Mg4O5V (I4/m) | DFT-HSE06 | E (HSE06): 306 GPa | HSE06 shear modulus G: 127 GPa | B (HSE06): 171 GPa | acoustic impedance: 36.98 MRayl
BiNa3O4 (P2/c) | DFT-HSE06 | calculated VBM–CBM gap: 2.58 eV; vs measured: band gap = 2.61 eV (monoclinic, powder)